DFT results

Q: What does SevenNet-l3i5 (machine-learned potential) give for tetragonal SnPbBa2O6 (P4/mmm, No. 123) (+1% biaxial strain in the (001) plane)?
A: The volume per atom is 15.9 Å³/atom.

Task: estimate the LDA result for Te (Pm-3m).
Answer: volume per atom 30.4 Å³/atom
Measurements on Te (P3121) find a volume of 33.99 Å³/atom (diffraction).

Task: estimate the GFN1-xTB (tight binding) result for trigonal GeSi5 (P3m1, No. 156).
Answer: volume per atom 22.3 Å³/atom

Task: estimate the PBE result for rhombohedral Zr2Hf3C2N3 (R3m, No. 160).
Answer: volume per atom 12.2 Å³/atom

Task: estimate the PBEsol result for orthorhombic Ti2PbBaO6 (Pmm2, No. 25).
Answer: volume per atom 12.6 Å³/atom

Q: What does PBEsol+D3(BJ) give for BaI2 (P-62m)?
A: The volume per atom is 38.3 Å³/atom.
In the lab, BaI2 (Pnma) shows a volume of 42.18 Å³/atom (diffraction).

Q: What does r2SCAN give for tetragonal WZrO5 (I4mm, No. 107)?
A: The volume per atom is 19.5 Å³/atom.

Task: estimate the SevenNet-0 (machine-learned potential) result for rhombohedral AgYOS (R3m, No. 160).
Answer: volume per atom 17.6 Å³/atom